Computed values

K$_{2}$PdS$_{2}$ (Cmc2$_{1}$) by OFR2 -> mean atomic volume 24.2 Å³ per atom
Ag$_{3}$P$_{11}$ (Cm) by mTASK -> harmonic mean of the directional hole effective masses 0.346 m0
zinc-blende BeS (F-43m), -1.5% biaxial strain in the (111) plane by WC -> computed band gap 2.80 eV; vs experimental value: unstrained BeS (F-43m): band gap 5.5 eV
Fe$_{3}$Cu$_{4}$ (R3) by HSE12 -> computed band gap 0.00 eV
Sc6NiPt3Cu6 (P-6), at 3 GPa by DFT-PBEsol -> DOS within ~0.4 eV of E$_{F}$ 0.690 states/eV per atom
Ti3NiS6 (R-3), -3% uniaxial strain along [1-100] by DFT-PBEsol -> mean atomic volume 15.7 Å³ per atom; vs experimental value: unstrained Ti3NiS6 (R-3): volume 16.95 Å³/atom (diffraction)
In$_{2}$AlPAs$_{2}$ (P$\bar{3}$m1) by DFT (LDA) -> DOS within ~0.2 eV of E$_{F}$ 0.501 states/eV per atom
Cs$_{2}$NaInF$_{6}$ double perovskite by DFT-HSE06 -> computed lowest direct bandgap 7.784 eV, isotropic shear modulus μ (Hill approximation) 18.26 GPa, Hill-averaged Young's modulus 46.63 GPa, single-crystal elastic constant C11 53.37 GPa, single-crystal elastic constant C12 25.58 GPa, single-crystal elastic constant C44 21.92 GPa
36H-silicon carbide, +4.5% uniaxial strain parallel to [0001] by EDIP (force field) -> strain-induced change in total energy 26.00 meV per atom, applied uniaxial stress (σ > 0 for tension) 17.79 GPa
Y$_{2}$AuCu (Fm$\bar{3}$m) by RPA@r2SCAN (remark: doubtful: it includes the strain energy of another functional's geometry) -> formation energy -0.56 eV atom⁻¹
C$_{10}$H$_{14}$N$_{4}$NiO$_{10}$ (P$\bar{1}$), 2 GPa by PBEsol+DMFT -> maximum long-time d-shell magnetic moment in the paramagnetic phase 1.854 μ_B, instantaneous d-shell moment (maximum over sites) 1.897 μ_B
Rh$_{7}$Cd (Fm$\bar{3}$m) by DFT (LDA) -> computed band gap 0.00 eV